Computed values

Formula & Symmetry & System & Functional & Remark & Result & experimental value \\
\hline
tetragonal Y$_3$CSb & #127 & - & rev-vdW-DF2 & - & calculated density 5.83 g/cm3; energy above the convex hull of competing phases 15 meV per atom; density of states at the Fermi energy 0.78 per eV per atom & - \\
zircon-type ErCrO$_4$ & - & - & DFT (r2SCAN) & - & mean atomic volume 12.8 A^3/atom & volume = 12.89 Å³/atom (diffraction) \\
orthorhombic Mg$_2$Ni$_2$Ge & #71 & - & DFT (r2SCAN) & - & spin polarization of the current (negative for minority spin) 0.00 %; smallest principal plasma frequency 3.25 eV; ω$_p$ (maximum over directions) 8.02 eV; product of bulk resistivity and electron mean free path 12.7 10⁻¹⁶ Ω m²; (ρλ)_min (best transport axis) 6.3 10⁻¹⁶ Ω m²; ρλ along the worst axis 27.5 10⁻¹⁶ Ω m² & - \\
Sr2SnBi2 & Cmc21 & (021) surface & DFT (LDA) & - & surface energy γ 0.55 J/m^2 & - \\
tetragonal Sr$_2$Ca$_2$P$_2$O & #139 & - & DFT (r2SCAN) & - & net magnetic moment μ 0.00 μB/atom & - \\
L12 UIr$_3$ & - & - & DFT (r2SCAN) & - & E$_{form}$ -0.67 eV/atom & - \\
orthorhombic In$_3$AsS$_2$ & #71 & - & DFT (r2SCAN) & - & E$_{form}$ -0.49 eV/atom & - \\
beta-NaMnO$_2$ & - & - & r2SCAN+U & - & mean atomic volume 10.8 A^3/atom & volume = 10.84 Å³/atom (diffraction) \\
(001)-oriented monoclinic Bi$_3$Se$_4$Br surface & #12 & - & r2SCAN+rVV10 & - & surface energy γ 0.30 J/m^2 & - \\
SnSi2Te6 & C2/c & - & r2SCAN+rVV10 & - & computed band gap E$_g$ 0.81 eV & - \\
Y3Ni3Sb4 & I-43d & - & DFT-PBEsol & - & bulk modulus B$_0$ 93 GPa & - \\
monoclinic Sr$_3$Ge$_2$P$_4$ & #14 & - & r2SCAN+rVV10 & - & r2SCAN-BTE κ$_l$ ∥ a at 300 K 4.39 W m-1 K-1; lattice thermal cond. κ$_{latt}$ ∥ b (T = 300 K, r2SCAN, Boltzmann eq.) 4.02 W m-1 K-1; c-axis κ$_{lat}$ at 300 K from first-principles Boltzmann transport (r²SCAN) 5.17 W m-1 K-1; thermal-conductivity-weighted median phonon mean free path at 300 K from r2SCAN BTE calculations 67.0 nm; isotopically pure average lattice thermal conductivity at 300 K (r2SCAN, BTE) 4.56 W m-1 K-1; r2SCAN BTE 4ph share of heat-carrying phonon scattering at T = 300 K 4.1 % & - \\
tetragonal ZnBeO$_2$ & #122 & - & strained cells' levels (r2SCAN, without spin-orbit coupling) & - & deformation potential E$_{def}$ of the valence band 0.4 eV & - \\
orthorhombic AuAlSeS & #24 & - & DFT (r2SCAN) & - & calculated density 6.20 g/cm3; energy above the convex hull of competing phases 134 meV per atom; cohesive energy E$_c$ 3.76 eV/atom & - \\
tetragonal TiGeO$_4$ & #109 & - & DD-RSH-CAM with spin-orbit coupling & - & computed band gap E$_g$ 4.16 eV & - \\
Co13Ir2 & P-1 & - & r2SCAN+DMFT at 600 K with a fixed double counting, paramagnetic, with an assumed rate for phonons & - & ρ(T = 600 K) calculated within DMFT 26 μΩ·cm & - \\
Sr2Mg2Cd15 & R-3m & - & DFT (r2SCAN) & - & mean atomic volume 23.5 A^3/atom & - \\
rhombohedral Nd$_6$NpO$_{12}$ & #148 & - & DFT (r2SCAN) & 4f moments left out; the magnetic order is undecided & net magnetic moment μ 0.05 μB/atom & - \\
tetragonal La$_2$ReO$_5$ & #87 & temperature: 300 & hybrid DFT (HSE06) & - & lattice thermal conductivity along the c axis at 300 K (BTE, HSE06) 5.48 W m-1 K-1 & - \\
CaMg3(CO3)4 & R32 & temperature: 300 & hybrid DFT (HSE06) & - & lattice thermal conductivity along the c axis at 300 K (BTE, HSE06) 4.30 W m-1 K-1 & - \\
monoclinic B$_8$O & #8 & - & DFT (r2SCAN) & - & mean atomic volume 7.4 A^3/atom & - \\
cubic ordered Ga$_{0.75}$Al$_{0.25}$Sb & #215 & - & r2SCAN+rVV10 & - & E$_{form}$ -0.21 eV/atom & - \\
orthorhombic Hg$_2$CdS$_3$ & #44 & temperature: 300 & DFT (r2SCAN) & - & κ$_L$ along the highest-κ direction at 300 K (r2SCAN, BTE) 0.88 W m-1 K-1; isotopically pure average lattice thermal conductivity at 300 K (r2SCAN, BTE) 0.74 W m-1 K-1; r2SCAN BTE 4ph share of heat-carrying phonon scattering at T = 300 K 37.9 %; thermal-conductivity-weighted median phonon mean free path at 300 K from r2SCAN BTE calculations 6.9 nm; r2SCAN-BTE κ$_l$ ∥ a at 300 K 0.88 W m-1 K-1; lattice thermal cond. κ$_{latt}$ ∥ b (T = 300 K, r2SCAN, Boltzmann eq.) 0.58 W m-1 K-1 & - \\
Bi8S3 & R-3m & (01-18) surface & r2SCAN+D4 & - & surface energy γ 0.47 J/m^2 & - \\
orthorhombic CaNb$_2$O$_4$ & #57 & - & PBE0 & - & ion-clamped dielectric constant 7.67; lowest optical phonon frequency at Γ 34 cm-1; highest zone-centre phonon wavenumber with the longitudinal-optical (LO) correction 746 cm-1 & - \\
monoclinic MgZr$_4$O$_9$ & #12 & temperature: 300, mass of: Zr, mass: 47.9 & Boltzmann equation in r2SCAN, with Zr's mass set to 47.9 & - & κ$_l$,avg (300 K, BTE, r2SCAN, mass of one element modified) 6.85 W m-1 K-1; direction-averaged κ$_L$ at 300 K without isotope scattering (r2SCAN phonon BTE, modified atomic mass for one element) 6.89 W m-1 K-1; r²SCAN BTE mode-averaged phonon linewidth normalized by frequency at 300 K with mass substitution on one element 2.23 %; wave-like tunneling fraction of the lattice thermal conductivity at 300 K from the Boltzmann transport equation in r2SCAN with the mass of one element altered 13.87 %; four-phonon contribution to the total scattering rate of heat-carrying phonons at 300 K with one element's mass modified (BTE, r2SCAN) 6.3 %; Λ$_{50}$ at 300 K (phonon BTE, r2SCAN, mass of one element changed) 18.2 nm & - \\
Hg3BeTe4 & P-43m & - & hybrid DFT (HSE06) & - & computed band gap E$_g$ 0.85 eV & - \\
rhombohedral Sn$_3$WO$_6$ & #146 & - & DFT (r2SCAN) & - & mean atomic volume 16.2 A^3/atom & - \\
orthorhombic Li$_6$MgAl$_2$ & #58 & - & DFT (r2SCAN) & - & mean atomic volume 17.2 A^3/atom & - \\
orthorhombic Cd$_3$Br$_2$ & #70 & - & r2SCAN+D4 & - & mean atomic volume 31.8 A^3/atom & - \\
cubic ordered Cd$_{0.75}$Zn$_{0.25}$Se & #215 & - & strained cells' levels (r2SCAN, without spin-orbit coupling) & - & electron deformation potential 4.6 eV & - \\
rhombohedral Y$_2$AsS & #166 & - & DFT (r2SCAN) & - & spin polarization of the current (negative for minority spin) 0.00 %; smallest principal plasma frequency 4.82 eV; ω$_p$ (maximum over directions) 5.30 eV; product of bulk resistivity and electron mean free path 17.3 10⁻¹⁶ Ω m²; (ρλ)_min (best transport axis) 15.7 10⁻¹⁶ Ω m²; ρλ along the worst axis 18.3 10⁻¹⁶ Ω m² & - \\